vdW-DF3-opt1 gives monoclinic K2CdSnS3Se in No. 8 a computed direct band gap of 1.324 eV.
DFT-HSE06 gives SrCaZnAs2 in Cmc21 (remark: without LO-TO splitting) a top zone-centre optical mode of 255 cm^-1.
r²SCAN-L gives cubic tungsten monocarbide a D(E) averaged from about 0.2 eV below to about 0.2 eV above EF of 0.547 states/eV per atom.
r²SCAN+D3(BJ) gives tetragonal Rb2RuO2Cl4 in No. 139 a formation enthalpy of -1.47 eV atom⁻¹.
DFT-r2SCAN predicts that monoclinic Cu2CdSnS2Se2 in No. 5 (remark: without LO-TO splitting) has a top zone-centre optical mode of 324 cm^-1.
DFT-HSE06 predicts that rhombohedral MgLu2HfO6 in No. 146 has an average electron effective mass of 0.44 m_e.
DFT-r2SCAN predicts that tetragonal MgZr2Au3 in No. 123 (cell parameters taken from MgTi2Au3) has a D(E) averaged from about 0.2 eV below to about 0.2 eV above EF of 0.651 states/eV per atom.
PET-OMat-S (machine-learned potential) predicts that trigonal HfTa5C6 in No. 164 (remark: without LO-TO splitting) has a top zone-centre optical mode of 675 cm^-1.
DFT-r2SCAN gives triclinic Ba2B2S5 in No. 1 (remark: doubtful: the result may have an error that comes from the set-up or the analysis) an average nearest-neighbor distance around Ba (CN = 8) of 3.256 Å.
DFT-HSE06 gives SrB2SiO6 in R-3 (on the lattice of CaB2SiO6) a computed direct band gap of 7.773 eV.
DFT-PBEsol predicts that hexagonal TiRuWN3 in No. 174 has a volume per atom of 9.7 Å³ per atom.
SG4 predicts that tetragonal Hf2ZrRh in No. 123 (+1.6% strain applied along the [110] axis) has a frequency of the lowest Γ-point optical mode (negative values denote imaginary frequencies) of 78.54 cm^-1.
DFT-PBEsol predicts that trigonal SrScZn2Ga2 in No. 164 has a volume per atom of 20.3 Å³ per atom.
DFT-r2SCAN gives rhombohedral Nb2WC2 in No. 160 a D(E) averaged from about 0.2 eV below to about 0.2 eV above EF of 0.491 states/eV per atom, an intraband plasma frequency ωp (isotropic average) of 6.005 eV, an ab-plane unscreened plasma frequency of 5.602 eV, an unscreened plasma frequency along c of 6.740 eV, a ⟨ρλ⟩ (orientational average) of 8.467 10⁻¹⁶ Ω m² and an in-plane ρλ product of 9.318 10⁻¹⁶ Ω m².
DFT-r2SCAN predicts that Al3BP3As in Pmm2 has an a of 3.708 Å, a lattice parameter b of 7.514 Å, a cell parameter along the c axis of 5.337 Å, a mass density of 2.899 g/cm3, an average distance from each atom to its closest neighbor of 2.210 Å and a shortest bond length from B to its first coordination sphere of 2.014 Å.
RPA@r²SCAN gives hexagonal TiPtGe in No. 187 a formation enthalpy of -0.78 eV atom⁻¹.
r²SCAN+rVV10 predicts that rhombohedral Be2Hg2Zn3Te7 in No. 160 has a formation enthalpy of -0.35 eV atom⁻¹.
Measurements on unstrained Li2O (Fm-3m) find an electronic permittivity of 2.68 (infrared reflectivity). Measurements on unstrained Li2O (antifluorite (C1), Fm-3m) find a refractive index of 1.644 (at 589 nm). BLYP predicts that alpha-dilithium oxide (+3% strain applied along the [001] axis) has a frequency of the lowest Γ-point optical mode (negative values denote imaginary frequencies) of 391.8 cm^-1, a relative permittivity εr (electronic contribution, averaged over directions) of 2.775, a n∞ (orientational average) of 1.666 and a birefringence (ne − no) of -0.001.
DFT-r2SCAN predicts that monoclinic lutetium orthoniobate (LuNbO4) in No. 14 has a formation enthalpy of -3.34 eV atom⁻¹.
DFT (LDA) gives tetragonal Ge2Sn in No. 119 a D(E) averaged from about 0.2 eV below to about 0.2 eV above EF of 0.037 states/eV per atom.
MACE-MPA-0 (machine-learned potential) predicts that orthorhombic Hf2N2Te in No. 71 has a formation enthalpy of -1.51 eV atom⁻¹.
optPBE-vdW gives monoclinic Pb5HgSe6 in No. 12 a computed band gap of 0.19 eV.
optB88-vdW predicts that hexagonal RhAl5 in No. 189 has a volume per atom of 15.4 Å³ per atom.
WC gives orthorhombic BaAu2SnTe4 in No. 23 a formation enthalpy of -0.50 eV atom⁻¹.
DFT-HSE06 gives orthorhombic Sc3As2Se in No. 71 a frequency of the lowest Γ-point optical mode (negative values denote imaginary frequencies) of 113.2 cm^-1.
DFT-PBEsol predicts that Au2B in P63/mmc has an a of 3.102 Å, a cell parameter along the c axis of 10.14 Å, a mass density of 15.91 g/cm3 and an average distance from each atom to its closest neighbor of 2.268 Å.
DFT-r2SCAN predicts that Na2TlPS4 in I-42m (remark: doubtful) has a direction-averaged hole mass mh (harmonic mean) of 0.780 m_e.
DFT-HSE06 gives Ru4ZrGe3 in Im-3m a vL (polycrystal) of 6.026 km/s, an aggregate shear-wave velocity VS of 3.139 km/s and a ΘD (elastic) of 432.2 K.
Experimentally, unstrained KNbO3 (P4mm) has a volume of 12.98 Å³/atom (diffraction). PET-OMat-S (machine-learned potential) predicts that rhombohedral potassium metaniobate in No. 160 (-2% equibiaxial strain in (11-20)) has a volume per atom of 13.3 Å³ per atom.
DFT-PBEsol gives rhombohedral Mg2BiSbO6 in No. 148 a static dielectric constant of 22.9.
DFT-PBEsol gives hexagonal titanium(II) selenide (TiSe) in No. 194 (-1% strain applied along the [0001] axis) a frequency of the lowest Γ-point optical mode (negative values denote imaginary frequencies) of 177.1 cm^-1.
DFT-HSE06 gives orthorhombic PbZn3SSe3 in No. 25 (cell parameters taken from PbCd3SSe3) a computed direct band gap of 1.982 eV.